First-principles data

(100)-oriented orthorhombic Ga3PAs2 surface (Imm2, No. 44), film thickness 5.9 Å by DFT-PBEsol -> E_vac − E_VBM 5.12 eV
ordered Mo0.5W0.5S2, free-standing 2D crystal by DFT (LDA) -> E_vac − E_VBM 6.04 eV
monoclinic ordered Hf0.5Zr0.5Se2 (P21/m, No. 11), free-standing 2D crystal, 2-layer slab by optB88-vdW -> E_vac − E_VBM 5.70 eV
(11-20)-oriented trigonal ordered Mg0.25Zn0.75S surface (P3m1, No. 156), film thickness 9.6 Å by HSE06@PBE -> E_vac − E_VBM 6.96 eV
Al2PAs (R3m), (11-20) surface, 7.9 Å film by PBE+D3(BJ) -> E_vac − E_VBM 5.53 eV
trigonal ordered GaSe0.5S0.5 (P-3m1, No. 164), free-standing 2D crystal, 4-layer slab by DFT-PBE -> E_vac − E_VBM 5.60 eV
(11-20)-oriented rhombohedral CdInAlO4 surface (R3m, No. 160), film thickness 5.0 Å by DFT-PBE -> E_vac − E_VBM 5.59 eV
(11-20)-oriented rhombohedral AlBAs2 surface (R3m, No. 160), film thickness 16.7 Å by PBEsol+D3(BJ) -> E_vac − E_VBM 4.57 eV
(11-20)-oriented rhombohedral ordered Sc0.5In0.5N surface (R-3m, No. 166), film thickness 6.5 Å by DFT-r2SCAN -> E_vac − E_VBM 4.36 eV
brookite TiO2 (Pbca), (010) surface, 13.9 Å film by DFT-PBE -> E_vac − E_VBM 7.74 eV; vs lab value: TiO2 (anatase, I41/amd): ionisation energy = 7.3 eV (valence band maximum relative to vacuum)
ZnTe (F-43m), (110) surface, 10.6 Å film by DFT-HSE06 -> E_vac − E_VBM 5.59 eV; vs lab value: ionisation energy = 5.76 eV ((110) face)
(101)-oriented beta-cuprous mercuric iodide surface (I-42m, No. 121), film thickness 11.1 Å by DFT-PBEsol -> E_vac − E_VBM 5.27 eV